DFT results

HSE run on RbPbGaO4 (I-4) finished: cell volume per atom = 20 A^3/atom
an optimally tuned hybrid (PBE-based) run on gallium antimonate (I41md) finished: optimally tuned αSR = 26.2 %, mean-square spread of the Wannier orbital chosen for optimal tuning = 0.83 Å²
r²SCAN run on LuMnGe (P4/nmm) finished: r2SCAN saturation magnetization μ_0M_s = 0.00 T
GW (G0W0@r²SCAN) run on Rb2LiYF6 (Fm-3m), start: r²SCAN finished: theoretical E_gap = 11.5 eV
GGA-PBE run on Cs3NiCl5 (I4/mcm) finished: formation energy from the elements = -1.6 eV atom⁻¹
r²SCAN+U with independent particles and HSE06's gap run on CuFeCl4 (C2/c), gap: HSE06, wavelength: 589, thickness: 500 finished: ε∞ (IPA) = 4.75
r²SCAN run on chromium(III) carbodiimide (C2/m) finished: formation energy from the elements = -0.2 eV atom⁻¹
r²SCAN run on arsenopyrite-type FeAsSe finished: calculated density = 7.40 g/cm^3, cohesive energy of the solid = 3.56 eV atom⁻¹; vs measured: density 7.24 g/cm³ (arsenopyrite type, 298 K, X-ray density)
r²SCAN run on CaTa2N2 (R-3m) finished: formation energy from the elements = -1.2 eV atom⁻¹
r²SCAN run on Ba2SrPuO6 (P21/c) (remark: the magnetic order is undecided) finished: maximum local moment m_max = 2.05 μ_B, saturation magnetisation μ_0M_s = 0.00 T, energy change from FM to the most stable non-FM ordering = -1 meV per magnetic atom
r²SCAN run on cubic lanthanum aluminium oxide (Pm-3m) finished: bulk elastic modulus = 212 GPa; vs measured: LaAlO3 (rhombohedral perovskite, R-3c): bulk modulus 177 GPa (XRD)
GGA-PBE run on Cs2BaEuI6 (P3) finished: formation energy from the elements = -1.7 eV atom⁻¹